DFT results

Cs4KSiBiAs2 [P21/m], temperature: 300 by r²SCAN => r2SCAN BTE lattice thermal conductivity along c at room temperature 0.23 W/(m K)
Cs3Rb6Tl3Re12Te29Se [R3], temperature: 300 by r²SCAN+rVV10 => r2SCAN BTE lattice thermal conductivity along c at room temperature 0.20 W/(m K)
ZnB₄Se₃ [P4̄3m, no. 215], temperature: 300, grain: 20 by r²SCAN => r2SCAN BTE lattice thermal conductivity along c at room temperature 27.96 W/(m K)
magnesium silicide (Mg₂Si) [Fm3̄m, no. 225], temperature: 300 by r²SCAN => r2SCAN BTE lattice thermal conductivity along c at room temperature 12.44 W/(m K) [measured: thermal conductivity = 8 W/(m K) (300 K, lattice part, approximate)]
zinc telluride (ZnTe), temperature: 300 by r²SCAN => r2SCAN BTE lattice thermal conductivity along c at room temperature 19.07 W/(m K) [measured: thermal conductivity = 0.18 W/(cm K) (cubic, 300 K)]
α-PbO2-type germania, temperature: 300, grain: 20 by r²SCAN => r2SCAN BTE lattice thermal conductivity along c at room temperature 31.23 W/(m K) [measured: GeO2 (P42/mnm): thermal conductivity = 52.9 W/(m K) (film, 1100 nm, along c, 300 K, time-domain thermoreflectance)]
zinc-blende magnesium selenide [F4̄3m, no. 216], temperature: 300 by r²SCAN => r2SCAN BTE lattice thermal conductivity along c at room temperature 26.83 W/(m K), increase in κL from natural abundance to isotopically pure at room temperature in r2SCAN 11.0 %
ScNb3O6 [P6322], temperature: 300 by r²SCAN => r2SCAN BTE lattice thermal conductivity along c at room temperature 11.62 W/(m K)
ThBiLa₃SbHO₃ [Pmm2, no. 25], temperature: 300 by r²SCAN => r2SCAN BTE lattice thermal conductivity along c at room temperature 2.49 W/(m K)
CaAs₂O₆ [P3̄1m, no. 162], temperature: 300 by r²SCAN => r2SCAN BTE lattice thermal conductivity along c at room temperature 7.78 W/(m K)
Nb₄Sr₂BaO₈Te [P2₁/m, no. 11], temperature: 300 by r²SCAN => r2SCAN BTE lattice thermal conductivity along c at room temperature 1.55 W/(m K)
Al2CTe [I-42d], temperature: 300 by r²SCAN => r2SCAN BTE lattice thermal conductivity along c at room temperature 22.69 W/(m K), increase in κL from natural abundance to isotopically pure at room temperature in r2SCAN 6.2 %
AlTaO4 [I41md], temperature: 300 by r²SCAN => r2SCAN BTE lattice thermal conductivity along c at room temperature 10.62 W/(m K) [measured: AlTaO4 (C2/m): thermal conductivity = 3.9 W/(m K) (polycrystal, 94.5% dense, 298 K, laser flash with DSC heat capacity)]
Sn2TeSe [P21], temperature: 300 by r²SCAN+rVV10 => r2SCAN BTE lattice thermal conductivity along c at room temperature 1.27 W/(m K)
Zn₃Mg₂Lu₂Ba₃O₁₁ [F4̄3m, no. 216], temperature: 300 by r²SCAN => r2SCAN BTE lattice thermal conductivity along c at room temperature 2.03 W/(m K)
cesium bismuth vanadium oxide Cs₃Bi₂V₃O₁₂ [Cc, no. 9], temperature: 300 by r²SCAN => r2SCAN BTE lattice thermal conductivity along c at room temperature 0.80 W/(m K)
chalcopyrite zinc germanium arsenide, temperature: 300 by r²SCAN => r2SCAN BTE lattice thermal conductivity along c at room temperature 20.21 W/(m K), increase in κL from natural abundance to isotopically pure at room temperature in r2SCAN 3.1 % [measured: thermal conductivity = 11 W/(m K) (300 K)]
Lu2WO6 [P2/c], temperature: 300 by r²SCAN => r2SCAN BTE lattice thermal conductivity along c at room temperature 5.25 W/(m K)
Te₂Se [P2/c, no. 13], temperature: 300 by r²SCAN+rVV10 => r2SCAN BTE lattice thermal conductivity along c at room temperature 0.52 W/(m K)
Ga5Al3O12 [Cm], temperature: 300 by r²SCAN => r2SCAN BTE lattice thermal conductivity along c at room temperature 14.82 W/(m K)
Hg2CdZnS4 [Pmn21], temperature: 300 by r²SCAN+rVV10 => r2SCAN BTE lattice thermal conductivity along c at room temperature 0.75 W/(m K)
zircon-type scandium arsenate [I4₁/amd, no. 141], temperature: 300 by r²SCAN => r2SCAN BTE lattice thermal conductivity along c at room temperature 11.73 W/(m K)
ZnGa2SnN4 [Pc], temperature: 300 by r²SCAN => r2SCAN BTE lattice thermal conductivity along c at room temperature 66.67 W/(m K)
cesium thallium tin sulfide CsTlSn₂S₃ [C2, no. 5], temperature: 300 by r²SCAN+rVV10 => r2SCAN BTE lattice thermal conductivity along c at room temperature 0.61 W/(m K)
YAg2Zn2GaTe2O12 [I41/acd], temperature: 300 by r²SCAN => r2SCAN BTE lattice thermal conductivity along c at room temperature 1.79 W/(m K)
V₃Hg₂Sr₂KO₁₂ [I4₁/acd, no. 142], temperature: 300 by r²SCAN => r2SCAN BTE lattice thermal conductivity along c at room temperature 1.06 W/(m K)
MgAs₂O₆ [P3̄1m, no. 162], temperature: 300, grain: 20 by r²SCAN => r2SCAN BTE lattice thermal conductivity along c at room temperature 9.38 W/(m K)
ScAlO3 [C2/m], temperature: 300, grain: 1 by r²SCAN => r2SCAN BTE lattice thermal conductivity along c at room temperature 23.93 W/(m K)
cesium zinc gallium antimonide Cs₄Zn₇Ga₃Sb₁₃ [R3c, no. 161], temperature: 300 by r²SCAN => r2SCAN BTE lattice thermal conductivity along c at room temperature 1.25 W/(m K)
CuAu-ordered AlGaAs₂ [P4̄m2, no. 115], temperature: 300 by r²SCAN => r2SCAN BTE lattice thermal conductivity along c at room temperature 38.89 W/(m K) [measured: Al0.5Ga0.5As (alloy, F-43m): thermal conductivity = 11 W/(m K) (alloy)]
barium germanide Ba₂Ge [Fm3̄m, no. 225], temperature: 300 by r²SCAN => r2SCAN BTE lattice thermal conductivity along c at room temperature 2.23 W/(m K)
Bi2GaAsTe6 [R3], temperature: 300 by r²SCAN+rVV10 => r2SCAN BTE lattice thermal conductivity along c at room temperature 0.60 W/(m K)